According to DFT-r2SCAN, Au3LiNa2 [P63/mmc] has a V/N of 19 A^3/atom. At the DFT-r2SCAN level, AuCd-type IrMo shows a V/N of 15 A^3/atom. Measurements on IrMo (Pmma) find a volume of 14.64 Å³/atom (diffraction). At the r²SCAN+rVV10 level, RbTa2AsS2 [P63/mmc] shows a V/N of 19 A^3/atom. At the DFT-r2SCAN level, Al2Ba [P6/mmm] shows a V/N of 32 A^3/atom. According to DFT-r2SCAN, Sn5BeRh6B [P-62m] has a V/N of 16 A^3/atom. According to r²SCAN+rVV10, beta-lithium orthotantalate [C2/c] has a V/N of 9 A^3/atom. In experiments on Li3TaO4 (C2/c), the volume is 9.43 Å³/atom (293 K, diffraction). At the BEEF-vdW level, ordered Mg0.25Cd0.75S [P-43m] shows a V/N of 30 A^3/atom. According to DFT-PBEsol, PbRh3Ge2 [P21/c] has a V/N of 16 A^3/atom. According to r²SCAN+rVV10, ZnBaSbF [P4/nmm] has a V/N of 24 A^3/atom. When it is measured, the volume is 24.08 Å³/atom (293 K, diffraction). According to DFT-r2SCAN, GaIr5 [P63/mcm] has a V/N of 14 A^3/atom. At the DFT-r2SCAN level, NaSi2N3 [Cmc21] shows a V/N of 11 A^3/atom. Experiment gives it a volume of 10.59 Å³/atom (293 K, diffraction). According to DFT-r2SCAN, TcZrP [P-62m] has a V/N of 15 A^3/atom.